First-principles data

Q: What does PET-OMat-S (machine-learned potential) give for Pb₄CdS₃Se₂ (I4mm) (remark: without LO-TO splitting)?
A: The highest phonon wavenumber at q = 0 (without LO–TO splitting) is 200 cm^-1.

Task: estimate the DFT-LDA result for Y2N3 (P-3m1) (remark: without LO-TO splitting).
Answer: highest phonon wavenumber at q = 0 (without LO–TO splitting) 455 cm^-1

Task: estimate the SevenNet-l3i5 (machine-learned potential) result for PdSi₃P₄ (I4̄2m) (remark: without LO-TO splitting).
Answer: highest phonon wavenumber at q = 0 (without LO–TO splitting) 409 cm^-1

Q: What does PET-MAD-S 1.6 (machine-learned potential) give for RaMgSbH (P3m1) (remark: without LO-TO splitting)?
A: The highest phonon wavenumber at q = 0 (without LO–TO splitting) is 1029 cm^-1.

Task: estimate the PET-OMat-S (machine-learned potential) result for Rb₂BaPb₂Te₄ (C2/m) (remark: without LO-TO splitting).
Answer: highest phonon wavenumber at q = 0 (without LO–TO splitting) 127 cm^-1

Q: What does GGA-PBEsol give for LiNO₃ (R3̄c) (under uniaxial strain of +1.5% in the [11̄00] direction, other dimensions fixed) (remark: without LO-TO splitting)?
A: The highest phonon wavenumber at q = 0 (without LO–TO splitting) is 1408 cm^-1.
As measured, unstrained LiNO3 (R-3c) has a highest zone-centre phonon of 1385 cm⁻¹ (single crystal, polarized Raman spectroscopy).

Task: estimate the r²SCAN+rVV10 result for C₁₂H₂₀CoN₂O₁₂ (C2/m) (at 1.5 GPa) (remark: without LO-TO splitting).
Answer: highest phonon wavenumber at q = 0 (without LO–TO splitting) 3506 cm^-1

Task: estimate the MACE-MPA-0 (machine-learned potential) result for Ta₃CdN (Cmcm) (remark: without LO-TO splitting).
Answer: highest phonon wavenumber at q = 0 (without LO–TO splitting) 516 cm^-1

Q: What does r²SCAN give for NbNiAs (P6̄2m) (remark: without LO-TO splitting)?
A: The highest phonon wavenumber at q = 0 (without LO–TO splitting) is 291 cm^-1.

Task: estimate the GGA-PBEsol result for Ca3Ag2In (P4/mmm) (remark: without LO-TO splitting).
Answer: highest phonon wavenumber at q = 0 (without LO–TO splitting) 180 cm^-1

Task: estimate the PET-OMAD-S (machine-learned potential) result for InGa4PAs4 (R3m) (remark: without LO-TO splitting).
Answer: highest phonon wavenumber at q = 0 (without LO–TO splitting) 348 cm^-1

Q: What does SevenNet-l3i5 (machine-learned potential) give for PbAl₂SnO₆ (P4/mmm) (remark: without LO-TO splitting)?
A: The highest phonon wavenumber at q = 0 (without LO–TO splitting) is 814 cm^-1.